DFT results

r2SCAN meta-GGA run on Ga3Sc2Zn3 in Pmmm finished: modulus of rigidity = 62 GPa, Young's modulus = 150 GPa
r2SCAN meta-GGA run on MnRhAs in P-62m finished: ⟨ε_2^inter⟩ (λ = 800–2500 nm) = 33.8, ⟨σ_abs⟩/V over the 700–1350 nm band for a small sphere in H₂O = 5.3 μm² per μm³, ⟨σ_abs⟩/V over the 400–700 nm band for a small sphere in H₂O = 13.2 μm² per μm³
BSE on r2SCAN run on tetragonal O3PbTi in P4mm finished: X-ray linear dichroism (XLD) at the oxygen K edge = 0.66 Mb, BSE core-exciton binding energy of the first O K-edge peak = 0.2 eV
r2SCAN's bands fitted to HSE06's (with spin-orbit coupling) run on P2Pb2Se6 in P21/c finished: bandgap of the input band structure (HSE06 with SOC) = 2.04 eV
r2SCAN meta-GGA run on Zr8SnSi7 in P-1 finished: modulus of rigidity = 89 GPa, Young's modulus = 220 GPa
r2SCAN+U+rVV10 run on delafossite CuO2Sm finished: bulk modulus B = 124 GPa
r2SCAN meta-GGA run on CaGeO3 in C2/c finished: D_calc = 3.98 g/cm³, energy relative to competing phases = 14 meV per atom, E_coh = 5.42 eV atom⁻¹ [measured: CaGeO3 (perovskite, Pnma): density 5.17 g/cm³]
r2SCAN meta-GGA run on AgGaSe4Sn in I-4 finished: volume = 28 Å3/atom
r2SCAN+U with independent particles and r2SCAN+U's gap, at 589 nm run on zircon GdO4V finished: birefringence at 589 nm (if below the direct band gap) = 0.209, n at 589 nm (for ħω < direct E_g) = 2.25
r2SCAN meta-GGA run on orthorhombic perovskite NbO3Sr, (101) surface plane finished: workfunction = 2.8 eV
r2SCAN meta-GGA run on Ca3N3Ta in Cmcm finished: bulk modulus B = 88 GPa
r2SCAN meta-GGA run on MgSbZr in I4/mmm finished: magnetization M = 0.0 Bohr magnetons per atom
r2SCAN meta-GGA run on La3P2Te in P-3m1 finished: E_form = -1.9 eV atom⁻¹
HSE06 hybrid DFT run on As2Mg2O7 in C2 finished: calculated minimum direct band gap = 5.52 eV
r2SCAN meta-GGA run on Y4Ga2O in P21/m (remark: without scattering by electrons or spins; metallic, and in good metals electrons carry most of the heat; the lattice part leaves out scattering by electrons, so may be too high) finished: lattice contribution to the thermal conductivity along a at 300 K (Boltzmann transport, r2SCAN functional) = 2.54 W/m-K, κ_ph(300 K) parallel to b from the Peierls–Boltzmann equation at the r²SCAN level = 2.22 W/m-K, c-axis κ_lat at 300 K from first-principles Boltzmann transport (r²SCAN) = 3.42 W/m-K, r2SCAN-BTE orientationally averaged lattice thermal conductivity at 300 K in the isotopically pure limit = 2.71 W/m-K, maximum directional lattice thermal conductivity at 300 K from the Boltzmann transport equation with r2SCAN = 3.42 W/m-K
r2SCAN meta-GGA run on Ra4OF6 in P42/nmc finished: E_form = -3.8 eV atom⁻¹
perturbation theory (r2SCAN) run on ordered Mg0.75Cd0.25Se in P-43m finished: electronic relative permittivity ε_el provided to AMSET = 4.7
r2SCAN+U run on INi2O6 in C2 finished: α_V/3 (r2SCAN+U, full QHA, 300 K) = 9.2 ppm/°C, r²SCAN+U fraction of the positive part of CTE(300 K) compensated by modes with γ_i < 0 = 0.00 %, product of the modulus of elasticity E and the squared mean coefficient of linear thermal expansion at 300 K from r2SCAN with a Hubbard U correction = 14.1 J/(m³ K²)
r2SCAN meta-GGA run on Mg2OsY3 in Cmmm, (110) surface plane finished: γ_surf = 1.1 J/m2
HSE06 hybrid DFT run on β-AgVO3 in Cm finished: volume = 14 Å3/atom [measured: AgVO3 (C2/c): volume 14.08 Å³/atom (diffraction)]
r2SCANh run on CaGaLiN2 in P21/c finished: calculated minimum direct band gap = 3.52 eV, bandgap calculated with spin–orbit coupling (SOC) = 3.52 eV, D_calc = 4.13 g/cm³, energy relative to competing phases = -42 meV per atom [measured: CaGaLiN2 (monoclinic): density 4.042 g/cm³ (173 K, calculated from X-ray cell)]
strained cells' levels (r2SCAN, without spin-orbit coupling) run on GaLaSe2 in R-3m, temperature: 600, bands: hse06, carriers: holes, doping: 19 finished: hole deformation potential = 2.9 eV
HSE06 hybrid DFT run on Br3SbZn3 in Pm finished: calculated minimum direct band gap = 1.56 eV
r2SCAN+rVV10 run on La2Ni2Te in P-6m2, (10-12) surface plane, without spin polarization finished: γ_surf = 0.9 J/m2
r2SCAN meta-GGA run on Bi2O4Pd in P4/ncc, (001) surface plane finished: γ_surf = 0.5 J/m2
r2SCAN meta-GGA run on LaP7 in P21/c finished: calculated Kane energy parameter of the lowest vertical band-to-band transition = 0.06 eV
Boltzmann equation in r2SCAN, with Sn's mass set to 28.1 run on Fe2SnS4 in Pnma, temperature: 300, grain: 50, mass of: Sn, mass: 28.1 (remark: without scattering by spins) finished: r2SCAN Boltzmann-transport lattice thermal conductivity κ_lat at 300 K, averaged over x, y and z, with the mass of one element artificially changed = 0.97 W/m-K, lattice thermal conductivity along the most conductive direction at 300 K (BTE, r2SCAN, atomic mass of one element changed) = 1.16 W/m-K, lowest directional κ_L at 300 K (r2SCAN, phonon BTE, mass of one element altered) = 0.78 W/m-K, ratio of κ_ph along the most conductive direction to that along the least conductive at 300 K with one element assigned a different mass (Boltzmann transport, r²SCAN meta-GGA) = 1.47, κ_lat (avg., isotopically pure, 300 K, r2SCAN-BTE, mass of one element modified) = 0.98 W/m-K, BTE-calculated LTC along the a axis at 300 K using r2SCAN with one element assigned a different mass = 0.78 W/m-K
DD-r2SCANH with spin-orbit coupling run on CuGaMg2Se4 in I-42m finished: calculated energy band gap = 2.5 eV
r2SCAN+rVV10 run on In2MgN2 in R-3m finished: magnetization M = 0.0 Bohr magnetons per atom
DD-RSH-CAM with spin-orbit coupling run on Al2GaN3 in Cm finished: calculated energy band gap = 5.4 eV [measured: Al2GaN3 (alloy, P63mc): band gap 4.87 eV (film, optical transmittance and reflectance)]
r2SCAN meta-GGA run on Ag2CdS2Se2Sn in C2 finished: E_form = -0.4 eV atom⁻¹
r2SCAN+rVV10, for the best-conducting or the mean polarisation run on Sc2Si in Pnma (remark: above a zero of ε1 at 0.58 eV that is too damped to count) finished: first plasmon energy E_p (best-conducting or mean polarisation) = 15.16 eV